When tetragonal Mo2B (I4/mcm) (-2% biaxial strain in the (001) plane) is calculated with r2SCAN, the strain normal to the (001) plane is 1.896 %. We ran r2SCAN0 on Al2 Mg1 O6 Si1 (P-3m1) and found that its computed smallest direct gap is 4.356 eV. We ran HSE06 on a nanosheet of Se1 Te1 W1 (+4.5% in-plane biaxial strain) (remark: doubtful) and found that its electron affinity is 3.85 eV. When wurtzite ZnTe (P63mc) is calculated with PET-OMat-S+D3(BJ) (machine-learned potential), the volume is 28.2 Å³/atom. Measurements on it find a volume of 27.59 Å³/atom (diffraction). When Li2VO2 (C2/m) is calculated with PBEsol, the lattice constant a is 5.150 Å, the lattice constant b is 3.121 Å, the lattice constant c is 5.259 Å, the density is 3.805 g/cm³, the mean distance to the nearest neighbour is 1.911 Å and the β of the conventional cell is 90.58 °. We ran PBEsol on Mo1 O5 W1 (Amm2) and found that its density of states within about 0.4 eV of the Fermi level is 0.334 states/eV per atom. When C8 Nb1 Ta7 (C2/m) (biaxially strained by +2% in the (001) plane) is calculated with PBE, the lattice constant a is 21.19 Å, the lattice constant b is 3.226 Å, the lattice constant c is 5.416 Å, the density is 13.12 g/cm³, the mean distance to the nearest neighbour is 2.243 Å and the shortest distance from Nb to its first shell of neighbours is 2.261 Å. We ran PBEsol on H2 Nb1 O6 Ta1 (R3) and found that its mean electron effective mass is 0.59 m_e. When B2 Ba1 O6 Zr1 (R-3) (biaxially strained by +2% in the (0001) plane) is calculated with HSEsol, the computed smallest direct gap is 5.695 eV. We ran PBEsol on Ge1 O8 Si2 Zr1 (C2) (-4.5% biaxial strain parallel to (100), zero out-of-plane strain) and found that its energy relative to the unstrained cell is 6.357 meV/atom and its mean in-plane stress, positive in tension is -1.174 GPa. We ran PET-OMAD-S (machine-learned potential) on Hf1 Sb2 Sr1 Te2 (P4mm) and found that its bulk modulus is 49 GPa. We ran PBEsol on Nb1 O6 Pb1 Ru2 (P4/mmm) and found that its spin polarisation near the Fermi level is 26.31 %. When F5 Li3 Na2 (I4/mmm) (biaxially strained by +1.5% in the (001) plane) is calculated with PBEsol, the computed smallest direct gap is 6.705 eV. We ran PBEsol on Hf1 O6 Sn1 Zn2 (P2_1/c) (biaxially strained by +1.5% in the (010) plane) and found that its longest distance from Sn to its first shell of neighbours is 2.150 Å and its strain normal to the (010) plane is -1.200 %. When a nanosheet of S2 Sn1 is calculated with HSE06, the computed band gap is 2.45 eV. We ran r2SCAN+D3(BJ) on Br1 Hg1 (I4/mmm) and found that its formation energy is -0.63 eV/atom. As measured, it has a formation enthalpy of -206.9 kJ/mol for Hg2Br2, or -0.5361 eV/atom (tetragonal). We ran rSCAN on GaAlO3 (R-3) (remark: doubtful: it includes the strain energy of another functional's geometry) and found that its energy relative to the R3c order is 13.50 meV/atom. We ran PBEsol on Si3 Sr5 (I4/mcm) (+1.5% biaxial strain parallel to (001), zero out-of-plane strain) and found that its energy relative to the unstrained cell is 3.069 meV/atom and its mean in-plane stress, positive in tension is 1.213 GPa. When Al2 La1 O6 Y1 (P-3m1) is calculated with r2SCAN, the hole mass (harmonic mean over directions) is 1.775 m_e. We ran PBE on O4 Ru1 V1 (Cmmm) (uniaxial [001] strain of +1.2%) and found that its lattice constant a is 6.558 Å, its lattice constant b is 6.645 Å, its lattice constant c is 2.833 Å, its density is 5.811 g/cm³, its mean distance to the nearest neighbour is 1.924 Å and its shortest distance from V to its first shell of neighbours is 1.907 Å. We ran SevenNet-l3i5 (machine-learned potential) on CoAu2CuSn4 (P2/m) (+0.75% uniaxial strain along [001]) and found that its energy relative to the unstrained cell is 0.177 meV/atom and its uniaxial stress, positive in tension is 0.358 GPa. We ran PBE+D3(BJ) on Ga3 In1 Se2 Te2 (P3m1) (biaxially strained by -4.5% in the (0001) plane) and found that its computed band gap is 0.00 eV. When Hf1 K1 La1 O6 Ti1 (F-43m) is calculated with LAK, the mean electron effective mass is 0.72 m_e. We ran PBE+D3(BJ) on B1 Ga1 P2 (P-4m2) and found that its computed band gap is 0.25 eV.